Calculated properties

[rev-vdW-DF2] ordered W₀.₅Mo₀.₅Se₀.₅Te₁.₅ (space group P3m1), +0.5% biaxial strain parallel to (0001): volume = 24.3 Å³/atom
[r²SCAN] Sr₂SnPbO₆ (space group P4/mmm): volume = 14.2 Å³/atom
[PBEsol] TiNbSiGe (space group Pmmm), uniaxial strain ε = +1% along [001]: volume = 15.5 Å³/atom
[PET-OMat-S (machine-learned potential)] SiGe3 (space group Cmcm): volume = 22.9 Å³/atom
[PBE] PdSn₄ (space group Ccce): volume = 25.3 Å³/atom [expt.: volume = 23.55 Å³/atom (diffraction)]
[PBE] NbW₂Mo (space group Pm), uniaxial strain ε = +1.5% along [100]: volume = 16.5 Å³/atom
[LDA] K2TaNbO6 (space group R3m), -1.5% biaxial strain in the (0001) plane: volume = 12.1 Å³/atom
[r²SCAN] cubic NaWO₃: volume = 11.7 Å³/atom [expt.: volume = 11.50 Å³/atom (diffraction)]
[LDA] PbBe2Ge2 (space group P4/nmm): volume = 16.3 Å³/atom
[EAM (force field)] Fe2PtPd (space group I4/mmm): volume = 13.0 Å³/atom
[CHGNet 0.3.0+D3(BJ) (machine-learned potential)] ordered In₀.₅Ga₀.₅P (space group R3m), -1% biaxial strain parallel to (0001): volume = 22.3 Å³/atom
[MACE-MPA-0 (machine-learned potential)] ordered CoGe₀.₅Si₀.₅ (space group P4/mmm): volume = 11.3 Å³/atom
[r²SCAN] YAl2 (space group Fd-3m): volume = 20.2 Å³/atom
[LDA] zinc-blende Sn₀.₅Ge₀.₅: volume = 28.2 Å³/atom
[PBE] Zr₈CN₇ (space group C2/m), uniaxial strain ε = +3.6% along [100]: volume = 12.5 Å³/atom
[PET-MAD-S 1.6 (machine-learned potential)] zinc-blende Si₀.₅Ge₀.₅, -0.8% biaxial strain parallel to (001): volume = 21.2 Å³/atom
[Stillinger-Weber (force field)] α-GaN, uniaxial strain ε = +1% along [112̄0]: volume = 11.5 Å³/atom [expt.: unstrained GaN (P63mc): volume = 11.52 Å³/atom (diffraction)]
[PBEsol] Cu₂AgAl₂ (space group R3̄m): volume = 14.1 Å³/atom
[GFN1-xTB (tight binding)] Ga₅AlN₆ (space group P31m), uniaxial strain ε = -1% along [112̄0]: volume = 12.8 Å³/atom
[PBEsol] NbMoN₂ (space group P3̄m1): volume = 10.2 Å³/atom
[PET-MAD-S 1.6+D3(BJ) (machine-learned potential)] ordered W₀.₇₅Mo₀.₂₅S₂ (space group Imm2), uniaxial strain ε = -1% along [100]: volume = 17.8 Å³/atom
[SevenNet-l3i5 (machine-learned potential)] MoNbCN (space group P4/mmm): volume = 10.8 Å³/atom
[MACE-MPA-0 (machine-learned potential)] TcO₂ (space group P4₂/mnm): volume = 10.8 Å³/atom
[PBEsol] ordered Cd₀.₄Zn₀.₆Se₀.₂Te₀.₈ (space group R3m), uniaxial strain ε = -2.4% along [11̄00]: volume = 28.9 Å³/atom